{"compound": "EuReNO2", "space_group": "I4/mcm", "method": "PBE+U", "formation energy [eV per atom]": -1.87}
{"compound": "ZnPt₅Co₄", "space_group": "P4/mmm", "method": "hybrid DFT (HSE06)", "net magnetization [μB/atom]": 1.00}
{"compound": "AlW7", "space_group": "P4/mmm", "method": "TPSS", "volume [Å3/atom]": 15.6}
{"compound": "Zn₃Pd₄Mg", "space_group": "P4/mmm", "method": "DFT-PBEsol", "remark": "without LO-TO splitting", "highest phonon wavenumber at q = 0 (without LO–TO splitting) [1/cm]": 299}
{"compound": "C5H10N2O2", "space_group": "C2/c", "method": "rVV10", "harmonic mean of the directional hole effective masses [m_0]": 3.786}
{"compound": "CoRu₃V₄", "space_group": "P4/mmm", "method": "DFT (r2SCAN)", "mean density of states in a window of roughly ±0.2 eV centred on E_F [states/eV per atom]": 0.897, "spin polarization near E_F [%]": 63.12, "largest on-site spin moment [Bohr magnetons]": 1.388}
{"compound": "Yb₄P₂O", "space_group": "I4/mmm", "method": "DFT (r2SCAN)", "conduction-band effective mass [m_0]": 0.23}
{"compound": "Sc₂Mg₄N", "space_group": "I4/mmm", "method": "DFT-PBEsol", "theoretical band gap [eV]": 0.00}
{"compound": "Nb₂Se₅", "space_group": "Pmmn", "system": "at the lattice parameters of V₂Se₅", "method": "r²SCAN+D3(BJ)", "mean nearest-neighbour distance [angstrom]": 2.467, "average distance from the Nb site to its 5 nearest neighbors [angstrom]": 2.536}
{"compound": "Sn2WMoS8", "space_group": "P3m1", "method": "MACE-MPA-0+D3(BJ) (machine-learned potential)", "elastic stiffness constant C44 [GPa]": 12.74, "ν (Hill average)": 0.263}
{"compound": "FeCoPt", "space_group": "P63/mmc", "system": "at 4.5 GPa", "method": "EAM (force field)", "volume [Å3/atom]": 11.6}
{"compound": "VTiO₄", "space_group": "Pmn2₁", "system": "at the lattice parameters of VWO₄", "method": "TM", "net magnetization [μB/atom]": 0.17}
{"compound": "In₃Al₃Ga₄P₄Sb₆", "space_group": "Cm", "system": "at 1.5 gigapascals", "method": "hybrid DFT (HSE06)", "unit cell dimension a [angstrom]": 34.52, "unit-cell edge length b [angstrom]": 4.200, "unit-cell parameter c [angstrom]": 7.270, "ρ [g/cm3]": 4.923, "mean nearest-neighbour distance [angstrom]": 2.487, "min. Ga–1NN distance [angstrom]": 2.353}
{"compound": "Li₄SiGeS₆", "space_group": "P1", "method": "GW (G0W0 from r²SCAN)", "theoretical band gap [eV]": 4.68}
{"compound": "wolframite-type WMgO₄", "space_group": "P2/c", "system": "under biaxial strain of -0.5% in the (001) plane", "method": "G0W0+BSE", "lowest direct exciton binding energy [eV]": 1.126, "lowest bright exciton energy [eV]": 4.516, "index of refraction at 589 nm (excitons included)": 2.140, "experiment": "unstrained WMgO4 (P2/c): refractive index = 2.016 (at 1064 nm, middle principal value, prisms)"}
{"compound": "Hf2TiSe3Te3", "space_group": "Cm", "method": "hybrid DFT (HSE06)", "theoretical band gap [eV]": 0.00}